First-principles data

Crystal	Space group	System	observed	Functional	E$_{vac}$ − E$_F$ [eV]
orthorhombic ordered Hf$_{0.5}$Zr$_{0.5}$Ge	Pmmn, No. 59	(100) surface, film thickness 4.0 Å	-	DFT (PBE)	3.56
tetragonal CoAgAl$_2$	P4/mmm, No. 123	(110) surface, film thickness 6.0 Å	-	DFT (PBEsol)	4.80
TaHgS2	R-3m	(11-20) surface, 5.0 Å film	-	DFT (PBEsol)	5.17
orthorhombic WTiO$_4$	Cmmm, No. 65	(010) surface, film thickness 3.5 Å	-	DFT (PBE)	4.65
cubic LiZn	Pm$\bar{3}$m, No. 221	(110) surface, film thickness 10.7 Å	-	PBE+D3(BJ)	3.54
PtNiGe2	Pmn21	(100) surface, 3.6 Å film	-	DFT (PBEsol)	4.96
Si$_2$C$_3$	-	(001) film, roughly 8 Å in thickness, outermost Si sites occupied by Sn	-	DFT (PBEsol)	3.95
rhombohedral PtTe	R$\bar{3}$m, No. 166	sheet, layer count 3	-	r2SCAN meta-GGA	4.71
orthorhombic InS	Pnnm	(010) surface, 21.4 Å film	-	DFT (PBEsol)	4.37
tetragonal Ti$_4$CN$_3$	P4/mmm, No. 123	(110) surface, film thickness 4.3 Å	-	DFT-LDA	3.20
orthorhombic NiGe	Pnma	(001) surface, 5.7 Å film	-	DFT (PBE)	4.30
orthorhombic PdNiSi$_2$	Pmc2$_1$, No. 26	(010) surface, film thickness 11.9 Å	-	DFT (PBEsol)	4.25
tetragonal Zr$_2$TaC$_3$	I4/mmm, No. 139	(001) surface, film thickness 20.6 Å	-	DFT (PBEsol)	3.42
NiFe	-	(101) film, approximately 10 Å thick, {111} in cubic notation, with ruthenium replacing the outermost iron	-	r2SCAN meta-GGA	5.23
hexagonal ordered W$_{0.5}$Mo$_{0.5}$N	P6$_3$/mmc, No. 194	(11$\bar{2}$0) surface, film thickness 7.2 Å	-	DFT (PBE)	4.44
3R-TaS$_2$	R3m, No. 160	sheet, layer count 2	TaS2 (P63/mmc): work function = 5.6 eV	PBE+D3(BJ)	5.94